Calculations on Mg2SiO4 (Fd-3m) (-3% uniaxial strain along [111]) with r2SCAN yield an energy relative to the unstrained cell of 9.364 meV/atom and a uniaxial stress, positive in tension of -10.33 GPa.

With PBEsol, we obtain for ordered TiIn₀.₅Al₀.₅ (I4̄m2, #119) (remark: without LO-TO splitting) a top optical phonon of 307 cm-1.

With MACE-MPA-0 (machine-learned potential), we obtain for BaSi₂ (P6/mmm, #191) (-0.5% [112̄0] uniaxial strain) (remark: without LO-TO splitting) a top optical phonon of 309 cm-1. In experiments on BaSi2 (orthorhombic, Pnma), the highest zone-centre phonon is 486 cm⁻¹ (film, Raman microscopy).

With PET-OMAD-S (machine-learned potential), we obtain for LiScPtSn (F4̄3m, #216) a bulk modulus of 108 GPa.

Calculations on K2BaTa2O7 (I4/mmm) with SCAN+rVV10 yield a hole mass (harmonic mean over directions) of 1.653 m_e.

With AM05, we obtain for NiCu4 (I4/m) (+1.2% biaxial strain in the (001) plane) a density of states within about 0.2 eV of the Fermi level of 0.425 states/eV per atom, an energy relative to the unstrained cell of 1.499 meV/atom and a mean in-plane stress, positive in tension of 1.704 GPa.

Calculations on ordered Zr₀.₅Hf₀.₅NiGe₂ (P4mm, #99) with r2SCAN (remark: doubtful: the cells may be in different spin or electronic states, so their differences needn't come from the stated change) yield a density of states within about 0.2 eV of the Fermi level of 0.568 states/eV per atom.

Calculations on Ba₆BiSb₂Br₃ (C2/m, #12) with r2SCAN yield a volume of 43.1 Å³/atom.

Calculations on Co2Si2Ge (P-3m1) with PBEsol (remark: without LO-TO splitting) yield a top optical phonon of 409 cm-1.

Calculations on Ti₄Pt₄In₂BiSb (I4̄, #82) (+3% [110] uniaxial strain) with PBEsol yield an energy relative to the unstrained cell of 8.083 meV/atom and a uniaxial stress, positive in tension of 4.431 GPa.

Calculations on Mg₆SnPbNF (F4̄3m, #216) with HSE06 yield a calculated band gap of 0.00 eV.

Calculations on W4S3Se5 (P3m1) (+2.4% biaxial strain in the (0001) plane, other dimensions held) with rVV10 (remark: without LO-TO splitting) yield a top optical phonon of 382 cm-1.

Calculations on Ag4TeSe (P21) with PBEsol yield an energy of formation of -0.03 eV/atom.

With SevenNet-l3i5 (machine-learned potential), we obtain for VFeCoSn (F4̄3m, #216) a volume of 13.6 Å³/atom.

Calculations on Mg4TiSiO8 (F-43m) with PET-OMAD-S (machine-learned potential) yield a volume of 10.0 Å³/atom.

Calculations on K₅NaO₂Po (P4/mmm, #123) with r2SCAN (remark: doubtful) yield a mean electronic relative permittivity of 3.514 and a long-wavelength refractive index (mean over directions) of 1.875.

With PBEsol+D3(BJ), we obtain for B₄PAs₂Sb (Pmm2, #25) (under biaxial strain of +0.5% in the (100) plane) a calculated smallest direct gap of 0.587 eV.

With mBEEF, we obtain for Rh₄Ni (Immm, #71) a density of states within about 0.2 eV of the Fermi level of 1.383 states/eV per atom.

Calculations on In₆N₅As (P31m, #157) with r2SCAN+D3(BJ) yield a volume of 17.1 Å³/atom.

With HSE06+BSE, we obtain for Cs2BaCl2Br2 (I4/mmm) (on the lattice of Cs2PbCl2Br2) a binding energy of the lowest direct exciton of 1.012 eV, an energy of the lowest bright exciton of 4.623 eV and a refractive index at 589 nm with excitons of 1.792.

Calculations on TaHfS3Se (P3m1) with vdW-DF-cx yield a volume of 20.8 Å³/atom.

Calculations on ScCuIn (P63/mmc) with PBEsol yield a resistivity times mean free path, ρλ (in the basal plane) of 13.54 10⁻¹⁶ Ω m², a resistivity times mean free path, ρλ (along c) of 6.099 10⁻¹⁶ Ω m², a Poisson's ratio (Hill average) of 0.287, a longitudinal speed of sound in a polycrystal of 4.687 km/s, a transverse speed of sound in a polycrystal of 2.560 km/s and an elastic Debye temperature of 323.4 K.

With HSE06, we obtain for AcRhH₆ (R3̄m, #166) (under biaxial strain of -3% in the (0001) plane) a lowest optical phonon at the zone centre (negative if imaginary) of 94.42 cm⁻¹.

With r2SCAN, we obtain for Ga₆AlSb₇ (I4̄m2, #119) (remark: without LO-TO splitting) a top optical phonon of 336 cm-1.

With optB88-vdW, we obtain for Sn₃Ge₂C (I4̄m2, #119) (uniaxial ε_[001] = +2%, ε⊥ = 0) a density of states within about 0.2 eV of the Fermi level of 0.142 states/eV per atom.

Calculations on Rh₅Sb₃ (Cmmm, #65) with N12 yield a density of states within about 0.2 eV of the Fermi level of 0.898 states/eV per atom.

With r2SCAN, we obtain for V3Mo3Ge2Si (P-62m) (on the lattice of Ti3Mo3Ge2Si) a mean distance to the nearest neighbour of 2.573 Å and a mean distance from the V site to its 13 nearest neighbours of 2.896 Å.

With LDA, we obtain for RuAl₂ (I4/mmm, #139) a density of states within about 0.4 eV of the Fermi level of 0.231 states/eV per atom.

Calculations on Pd₇In (I4/mmm, #139) with PBEsol (remark: without LO-TO splitting) yield a top optical phonon of 218 cm-1.

Calculations on Zr₃ScAu₄ (I4mm, #107) with r2SCAN yield a density of states within about 0.4 eV of the Fermi level of 0.626 states/eV per atom and a highest zone-centre vibration of the computed cell of 233.9 cm⁻¹.

Calculations on ZnN₆ (P2₁/c, #14) with HSE06+D3(BJ) yield a calculated band gap of 5.00 eV.

Calculations on YAu2Mg2 (I4/mmm) with MS-B86bl yield a density of states within about 0.2 eV of the Fermi level of 0.511 states/eV per atom.